Compound; Symmetry; System; Functional; Result; lab value
AlGa₇TeSe₇; P3m1; +1% uniaxial strain parallel to [11̄00]; HSE06+D3; "cell parameter a 3.825 Å; lattice constant c 33.07 Å; ρ_calc 4.767 g/cc; nearest-neighbor distance averaged over all atoms 2.469 Å; shortest bond length from Te to its first coordination sphere 2.594 Å; distance from Te to its farthest first-shell neighbor 2.598 Å"; -
BiBa₅SbO₂; Cm; -; HSE06; "cell parameter a 14.32 Å; lattice parameter b 5.606 Å; lattice constant c 8.084 Å; ρ_calc 5.593 g/cc; nearest-neighbor distance averaged over all atoms 2.745 Å; conventional unit-cell parameter β 106.3 degrees"; -
Hf2Ti4NiSb; Pm; -1.6% biaxial strain in the (100) plane; r2SCAN; "cell parameter a 5.243 Å; lattice parameter b 5.080 Å; lattice constant c 5.167 Å; ρ_calc 8.795 g/cc; nearest-neighbor distance averaged over all atoms 2.559 Å; shortest bond length from Ti to its first coordination sphere 2.422 Å"; -
Sc₄As₂Se₃; C2/m; +3% uniaxial strain parallel to [010]; HSE06; "cell parameter a 12.74 Å; lattice parameter b 4.011 Å; lattice constant c 9.609 Å; ρ_calc 4.440 g/cc; nearest-neighbor distance averaged over all atoms 2.637 Å; shortest bond length from As to its first coordination sphere 2.548 Å"; -
AgPd2Zn; Fm-3m; started as Fm-3m; r2SCAN; "cell parameter a 6.222 Å; ρ_calc 10.65 g/cc; nearest-neighbor distance averaged over all atoms 2.694 Å; minimum Pd–neighbor distance d_min 2.694 Å"; -
MnCu₂SiS₃Se; Cm; P = 7.5 GPa; HSE06; "cell parameter a 7.543 Å; lattice parameter b 7.531 Å; lattice constant c 6.274 Å; ρ_calc 4.461 g/cc; nearest-neighbor distance averaged over all atoms 2.188 Å; shortest bond length from Se to its first coordination sphere 2.231 Å"; -
Cu4PbSiS4Se2; Cm; -3.6% biaxial strain in the (001) plane; r2SCAN; "cell parameter a 6.407 Å; lattice parameter b 11.17 Å; lattice constant c 6.806 Å; ρ_calc 5.504 g/cc; nearest-neighbor distance averaged over all atoms 2.244 Å; shortest bond length from S to its first coordination sphere 2.138 Å"; -
Cd₃SnSeTe₃; Amm2; -; HSE06; "cell parameter a 4.528 Å; lattice parameter b 10.50 Å; lattice constant c 11.09 Å; ρ_calc 5.781 g/cc; nearest-neighbor distance averaged over all atoms 2.812 Å; shortest bond length from Cd to its first coordination sphere 2.695 Å"; -
Al₄InAs₄Sb; I4̄m2; (001) biaxial strain, ε = +1.6%; HSE06; "cell parameter a 4.207 Å; lattice constant c 28.83 Å; ρ_calc 4.192 g/cc; nearest-neighbor distance averaged over all atoms 2.523 Å; shortest bond length from In to its first coordination sphere 2.629 Å; distance from In to its farthest first-shell neighbor 2.629 Å"; -
MgSe; R3̄m; -; HSE06+D3; "cell parameter a 4.308 Å; lattice constant c 21.50 Å; ρ_calc 2.977 g/cc; nearest-neighbor distance averaged over all atoms 2.544 Å"; MgSe (halite type, Fm-3m): density = 4.27 g/cm³
Al₅Ni₄Pt; P4/m; (001) biaxial strain, ε = -2%; r2SCAN; "cell parameter a 6.372 Å; lattice constant c 3.000 Å; ρ_calc 7.699 g/cc; nearest-neighbor distance averaged over all atoms 2.485 Å; shortest bond length from Al to its first coordination sphere 2.469 Å; distance from Al to its farthest first-shell neighbor 3.000 Å"; -
NbCr₂TiO₈; C222; P = 3 GPa; r2SCAN; "cell parameter a 5.364 Å; lattice parameter b 9.419 Å; lattice constant c 5.355 Å; ρ_calc 4.576 g/cc; nearest-neighbor distance averaged over all atoms 1.920 Å; shortest bond length from O to its first coordination sphere 1.891 Å"; -
InSbSSe₂; P3m1; -1% uniaxial strain parallel to [112̄0]; r²SCAN+D3(BJ); "cell parameter a 3.953 Å; lattice constant c 9.413 Å; ρ_calc 5.607 g/cc; nearest-neighbor distance averaged over all atoms 2.711 Å; shortest bond length from Sb to its first coordination sphere 2.740 Å; distance from Sb to its farthest first-shell neighbor 2.911 Å"; -
C₁₈H₁₄O₂S₂; P1̄; P = 1 GPa; r²SCAN+D3(BJ); "cell parameter a 3.686 Å; lattice parameter b 9.685 Å; lattice constant c 10.40 Å; ρ_calc 1.577 g/cc; nearest-neighbor distance averaged over all atoms 1.165 Å; shortest bond length from H to its first coordination sphere 1.081 Å"; -
AgCu2Al4; R-3m; -; r2SCAN; "cell parameter a 2.786 Å; lattice constant c 46.11 Å; ρ_calc 5.509 g/cc; nearest-neighbor distance averaged over all atoms 2.643 Å; shortest bond length from Ag to its first coordination sphere 2.741 Å; distance from Ag to its farthest first-shell neighbor 2.786 Å"; -
SnCdP₂ chalcopyrite; -; (001) biaxial strain, ε = -1.5%; HSE06; "cell parameter a 5.843 Å; lattice constant c 11.78 Å; ρ_calc 4.842 g/cc; nearest-neighbor distance averaged over all atoms 2.523 Å; shortest bond length from Cd to its first coordination sphere 2.566 Å; distance from Cd to its farthest first-shell neighbor 2.566 Å"; "unstrained SnCdP2 (I-42d): a = 5.9, c = 11.52 Å; unstrained SnCdP2 (chalcopyrite, I-42d): density = 4.853 g/cm³ (X-ray)"
ordered In₀.₇₅Ga₀.₂₅As; I4/mmm; (001) biaxial strain, ε = -0.8%; r2SCAN; "cell parameter a 5.572 Å; lattice constant c 11.24 Å; ρ_calc 6.797 g/cc; nearest-neighbor distance averaged over all atoms 2.738 Å; shortest bond length from Ga to its first coordination sphere 2.654 Å; distance from Ga to its farthest first-shell neighbor 2.786 Å"; -
BiTiSr₂Se₆; R3̄; -; r2SCAN; "cell parameter a 7.580 Å; lattice constant c 17.08 Å; ρ_calc 5.311 g/cc; nearest-neighbor distance averaged over all atoms 2.694 Å"; -
GaIn₃Te₂Se₂; R3m; (0001) biaxial strain, ε = +2.4%; HSE06+D3; "cell parameter a 4.211 Å; lattice constant c 51.23 Å; ρ_calc 5.239 g/cc; nearest-neighbor distance averaged over all atoms 2.716 Å; shortest bond length from Ga to its first coordination sphere 2.610 Å; distance from Ga to its farthest first-shell neighbor 2.639 Å"; -
Zr5Ge3; P63/mcm; -1% biaxial strain in the (0001) plane; r2SCAN; "cell parameter a 7.997 Å; lattice constant c 5.645 Å; ρ_calc 7.159 g/cc; nearest-neighbor distance averaged over all atoms 2.755 Å; shortest bond length from Zr to its first coordination sphere 2.732 Å; distance from Zr to its farthest first-shell neighbor 3.516 Å"; "unstrained Zr5Ge3 (D8_8, P63/mcm): a = 7.99, c = 5.59 Å; unstrained Zr5Ge3 (Mn5Si3 type, P63/mcm): density = 7.29 g/cm³ (x-ray density)"
C₁₀H₄Cl₄N₂O₂; C2/c; P = 6 GPa; r²SCAN+D3(BJ); "cell parameter a 16.86 Å; lattice parameter b 3.670 Å; lattice constant c 16.74 Å; ρ_calc 2.311 g/cc; nearest-neighbor distance averaged over all atoms 1.341 Å; shortest bond length from C to its first coordination sphere 1.078 Å"; -
Hf₃GeN; Cmcm; -; r2SCAN; "cell parameter a 3.422 Å; lattice parameter b 11.03 Å; lattice constant c 8.490 Å; ρ_calc 12.89 g/cc; nearest-neighbor distance averaged over all atoms 2.338 Å; shortest bond length from N to its first coordination sphere 2.211 Å"; -
K2ZrTaN6; I4/mmm; -; r2SCAN; "cell parameter a 5.967 Å; lattice constant c 8.451 Å; ρ_calc 4.795 g/cc; nearest-neighbor distance averaged over all atoms 2.247 Å"; -
AlGa₃Se₃S; P3m1; (0001) biaxial strain, ε = -1.5%; HSE06+D3; "cell parameter a 3.653 Å; lattice constant c 32.88 Å; ρ_calc 4.414 g/cc; nearest-neighbor distance averaged over all atoms 2.405 Å; shortest bond length from Ga to its first coordination sphere 2.348 Å; distance from Ga to its farthest first-shell neighbor 2.503 Å"; -